Simulation summary

When the (510) monoclinic iron monogermanide surface is calculated with DFT-r2SCAN, the specific surface energy is 1.28 J m⁻².
We ran DFT-r2SCAN on the (010) surface of Pd6Au5Ge (Immm) and found that its WF is 4.67 eV.
We ran DFT-r2SCAN on K6MnS4 (P63mc) and found that its cell volume per atom is 29.4 Å³ per atom. In experiments on K6MnS4 (P63mc), the volume is 29.33 Å³/atom (diffraction).
We ran DFT-r2SCAN on the (2$\bar{1}$$\bar{1}$2) SrGeTeO$_{6}$ surface (#149) and found that its IP is 6.66 eV.
When the (20-1) surface of thortveitite-type In2Ge2O7 (C2/m) is calculated with DFT-r2SCAN, the specific surface energy is 1.11 J m⁻².
We ran DFT-r2SCAN on CoGa$_{3}$ intermetallic (#136) and found that its net spin moment is 0.00 μB per atom.
When sodium barium iodide (Na$_{6}$BaI$_{8}$) (#225) is calculated with diffusion Monte Carlo on cohesion (with LDA's fixed nodes, against r2SCAN+rVV10), the DMC correction to the cohesive energy is 0.00 eV/atom.
We ran derived from r2SCAN and from the RPA on formation and cohesion (on r2SCAN's orbitals) on Be$_{4}$SbO$_{7}$ (#216) and found that its formation energy difference (RPA − DFT) is -0.032 eV/atom.
When aluminium antimonate (#82) is calculated with DFT-HSE06, the calculated minimum direct band gap is 5.18 eV.
We ran DFT-r2SCAN on magnesium scandium aluminum oxide (MgScAlO$_{4}$) (#160) and found that its shear modulus μ is 81 GPa and its modulus of elasticity in tension is 211 GPa.
We ran HSE06 fit to orders, Monte Carlo on chromic fluoride (#167) (transition: Néel) and found that its Néel temperature T$_{N}$ from a fit to HSE06 energies of magnetic orderings is 26 K. Measurements on it find a Néel temperature of 69.8 K (VF3 type, canted antiferromagnet).
We ran r2SCAN+rVV10 on α-calcium dihydride and found that its compression modulus is 50 GPa.